InGaS<sub>3</sub> (space group P6<sub>1</sub>) (uniaxial strain ε = -3% along [0001]) was studied in HSE06, where its computed smallest valence-to-conduction band gap at the same k-point equals 3.325 eV, its elastic strain energy equals 3.955 meV/atom and its axial stress under uniaxial loading (tensile positive) equals -1.649 GPa. Measurements on unstrained InGaS3 (P61) find a band gap of 2.73 eV (imaging spectroscopic ellipsometry).
HfPd<sub>4</sub>Al<sub>3</sub> (space group R-3m) was studied in MS-B86bl, where its near-Fermi-level density of states (DOS, window half-width ≈ 0.2 eV) equals 0.458 states/eV per atom.
NiSi (space group Pmmn) was studied in optB86b-vdW, where its V/N equals 11.6 Å3/atom. In the lab, NiSi (Pnma) shows a volume of 12.10 Å³/atom (diffraction).
A sheet of Sn3TeSeS4 was studied in r2SCAN (remark: doubtful), where its orientationally averaged effective hole mass (harmonic average) equals 0.585 m_0.
HfV<sub>2</sub>In (space group P4/mmm) was studied in AM05 (remark: not the ground state; doubtful), where its V/N equals 16.8 Å3/atom.
Within vdW-DF3-opt1, CClN (space group I4mm) (at 1.5 gigapascals) is found to have a V/N of 19.2 Å3/atom. In experiments on CClN (Pmmn) at ambient pressure, the volume is 21.63 Å³/atom (diffraction).
Within PBEsol+D3(BJ), ordered Mg<sub>0.25</sub>Cd<sub>0.75</sub>Te (space group I-42m) is found to have a computed E<sub>g</sub> of 1.09 eV.
Within HSE06+D3, C<sub>14</sub>H<sub>16</sub>Cl<sub>2</sub>N<sub>2</sub>O<sub>6</sub> (space group P-1) (at 1 gigapascals) is found to have a computed smallest valence-to-conduction band gap at the same k-point of 2.531 eV.